| crystal | symmetry | system | method | remark | calculated band gap [eV] | expt. |
|---|---|---|---|---|---|---|
| Ta4C2Se2TeS | Cm | - | BEEF-vdW | - | 0.00 | - |
| MnPtCu$_{2}$ | I4/mmm, no. 139 | under uniaxial strain of +3% in the [110] direction | r²SCAN | - | 0.00 | - |
| ordered MoGe$_{0.5}$Si$_{1.5}$ | C2, no. 5 | - | HSE03+SOC | - | 0.00 | - |
| copper aluminium ditelluride (CuAlTe$_{2}$) | I$\bar{4}$2d, no. 122 | - | HSE | - | 2.23 | band gap = 2.06 eV (approximate) |
| B2 iron monosilicide | - | +1% isotropic strain within the (001) plane | HISS | - | 0.00 | unstrained FeSi (B20, P213): band gap = 0.06 eV (approximate value) |
| Be$_{2}$Zn$_{3}$S$_{4}$Te | R3m, no. 160 | - | HISS | - | 2.76 | - |
| PtAu$_{2}$Zn | P4mm, no. 99 | lattice fixed to that of NiAu$_{2}$Zn | GGA-PBEsol | - | 0.00 | - |
| BaAgGa$_{3}$ | I4mm, no. 107 | +2.4% isotropic strain within the (001) plane | WC | - | 0.00 | - |
| strontium disulfide (SrS$_{2}$) | Immm, no. 71 | lattice fixed to that of BaS$_{2}$ | r²SCAN | - | 1.18 | SrS2 (C2/c): band gap = 2.47 eV (nanostructure, diffuse reflectance) |
| Al3As2Sb | Imm2 | +4.5% biaxial strain in the (010) plane, other dimensions held | HSE | - | 1.53 | - |
| TiNBr | R-3m | - | GW (G0W0@r2SCAN) | - | 1.59 | - |
| HfMo$_{3}$CN$_{3}$ | Amm2, no. 38 | - | GGA-PBEsol | - | 0.00 | - |
| In$_{6}$P$_{3}$AsSb$_{2}$ | P3m1, no. 156 | - | HISS | - | 0.35 | - |
| rutile-type osmium(IV) oxide | - | +5.4% shear deformation between [110] and [001] | optB86b-vdW | - | 0.00 | - |
| NaCuHgGeSSe$_{3}$ | P1, no. 1 | lattice fixed to that of NaCuHgSnSSe$_{3}$ | MS2 | doubtful: the gap is so narrow that the bands may be crossed or inverted | 0.13 | - |
| antiperovskite Ca3SnO | Pm-3m | +2.25% biaxial strain in the (110) plane | HSE | - | 0.36 | - |